First-principles data

Task: estimate the r²SCAN result for Ga2In2MgBa (P-3m1).
Answer: calculated bandgap energy 0.00 eV

Q: What does r²SCAN+SOC give for a Pt5TiMg4(110) slab (P4/mmm) (film thickness 6.2 Å)?
A: The calculated bandgap energy is 0.00 eV.

Q: What does r²SCAN give for an In4Rh(001) slab (P4/mmm) (film thickness 17.9 Å)?
A: The calculated bandgap energy is 0.00 eV.

Task: estimate the HSE result for a Ga2Os(001) slab (Fddd) (film thickness 8.7 Å).
Answer: calculated bandgap energy 0.00 eV

Task: estimate the GGA-PBEsol result for a PdIr4Nb5(110) slab (P4/mmm) (film thickness 6.0 Å).
Answer: calculated bandgap energy 0.00 eV

Q: What does PBEsol+DMFT give for FeTaGe (P6_3mc)?
A: The calculated bandgap energy is 0.00 eV.

Task: estimate the r²SCAN result for a Bi2RhCa(101) slab (P4/nmm) (film thickness 8.2 Å).
Answer: calculated bandgap energy 0.00 eV

Task: estimate the HSE result for Y3RhPd2In2Sn (Amm2).
Answer: calculated bandgap energy 0.00 eV

Q: What does PBEsol+DMFT give for a Ru2NaKO6(001) slab (C2/c) (film thickness 3.4 Å) (remark: not the ground state)?
A: The calculated bandgap energy is 0.00 eV.

Task: estimate the HSE result for a MgFr2F4(100) slab (I4/mmm) (film thickness 10.5 Å).
Answer: calculated bandgap energy 5.69 eV

Q: What does r²SCAN give for Mg4Ba4Si3Ge (Pm)?
A: The calculated bandgap energy is 0.29 eV.

Q: What does HSE give for a GaZr2C(11-20) slab (R3m) (film thickness 6.6 Å)?
A: The calculated bandgap energy is 0.00 eV.

Q: What does GGA-PBEsol give for CoZrGe (Pnma)?
A: The calculated bandgap energy is 0.00 eV.

Q: What does HSEsol give for a MoFe2(10-10) slab (P6_3/mmc) (film thickness 4.0 Å)?
A: The calculated bandgap energy is 0.00 eV.

Task: estimate the HSEsol result for Ca2MgPt2 (Immm).
Answer: calculated bandgap energy 0.00 eV

Task: estimate the HSE result for Zn2SrK2Se4 (C2/m).
Answer: calculated bandgap energy 2.55 eV

Q: What does GGA-PBEsol give for In6Ti6PN2 (C2/m)?
A: The calculated bandgap energy is 0.00 eV.

Task: estimate the HISS result for a W2Nb5(100) slab (I4/mmm) (film thickness 8.0 Å).
Answer: calculated bandgap energy 0.00 eV

Q: What does DFT-LDA give for a sheet of Lu2PbCl2 (R-3m) (2 layers)?
A: The calculated bandgap energy is 0.00 eV.

Task: estimate the HSE result for PtLa2Si2 (C2/m).
Answer: calculated bandgap energy 0.00 eV

Task: estimate the SOGGA result for a V2BiYO8(100) slab (I-4m2) (film thickness 10.8 Å).
Answer: calculated bandgap energy 2.78 eV
Experimentally, bulk Bi0.5Y0.5VO4 (alloy, I41/amd) has a band gap of 2.7 eV (diffuse reflectance onset).

Q: What does r²SCAN+SOC give for SnRh2Ti (I4/mmm)?
A: The calculated bandgap energy is 0.00 eV.

Task: estimate the DFT-LDA result for a Bi4SnSc5(001) slab (I4/m) (film thickness 8.9 Å).
Answer: calculated bandgap energy 0.00 eV

Q: What does optPBE-vdW give for the (010) surface of Hf2RuSi2 (C2/m) (8.0 Å film)?
A: The calculated bandgap energy is 0.00 eV.

Task: estimate the HSEsol result for the (100) surface of Cd2STe (Pmn21) (13.1 Å film).
Answer: calculated bandgap energy 2.09 eV

Task: estimate the r²SCAN+D4 result for a BSi2P(110) slab (I-42d) (film thickness 15.8 Å).
Answer: calculated bandgap energy 0.00 eV

Q: What does GGA-PBEsol give for MoPd5 (P-62m)?
A: The calculated bandgap energy is 0.00 eV.

Q: What does optB86b-vdW give for a Bi2PtSe(11-20) slab (R-3m) (film thickness 7.9 Å)?
A: The calculated bandgap energy is 0.00 eV.

Q: What does r²SCAN give for Ba2SrZr2PbO9 (P-3m1)?
A: The calculated bandgap energy is 3.41 eV.

Q: What does GGA-PBEsol give for ZrNi2Ge2 (P4/nmm)?
A: The calculated bandgap energy is 0.00 eV.

Task: estimate the HSE result for the (100) surface of Ni8Cu3 (C2/m) (11.3 Å film).
Answer: calculated bandgap energy 0.00 eV

Q: What does r²SCAN+rVV10 give for the (010) surface of NiIn2 (Fddd) (11.7 Å film)?
A: The calculated bandgap energy is 0.00 eV.